DFT results

- rhombohedral ordered ZnS<sub>0.2</sub>Se<sub>0.8</sub> (R3m, no. 160), (11-20)-plane biaxial strain: -2.4%: DD-RSH-CAM theoretical E<sub>g</sub> (direct) 2.954 eV [lab value: ZnS0.2Se0.8 (P63mc): band gap = 2.84 eV (nanostructure, UV-vis absorption edge)]
- rhombohedral PtNaCsH<sub>2</sub> (R3m, no. 160): RS-DDH theoretical E<sub>g</sub> (direct) 3.812 eV
- tetragonal xenon(II) fluoride (XeF<sub>2</sub>) (I4/mmm, no. 139): rVV10 theoretical E<sub>g</sub> (direct) 2.272 eV
- Ca4SSe3 (P4/mmm), on the lattice of Sr4SSe3: HSEsol theoretical E<sub>g</sub> (direct) 3.319 eV
- triclinic GaAlZn<sub>3</sub>CdNa<sub>2</sub>S<sub>8</sub> (P1, no. 1), fixed Ag<sub>2</sub>CdZn<sub>3</sub>AlGaS<sub>8</sub> cell: hybrid DFT (HSE06) theoretical E<sub>g</sub> (direct) 3.792 eV
- rutile stannic oxide (P4<sub>2</sub>/mnm, no. 136), -3% biaxial strain in (110), no Poisson relaxation: DFT (r2SCAN) theoretical E<sub>g</sub> (direct) 2.494 eV [lab value: unstrained SnO2 (rutile, P42/mnm): band gap = 3.59 eV]
- As2O3 (P31c): DFT (PBEsol) theoretical E<sub>g</sub> (direct) 2.846 eV [lab value: As2O3 (monoclinic, P21/c): band gap = 4.0 eV]
- tetragonal SnGe<sub>2</sub>SiTe<sub>8</sub> (P-4, no. 81): rVV10 theoretical E<sub>g</sub> (direct) 0.487 eV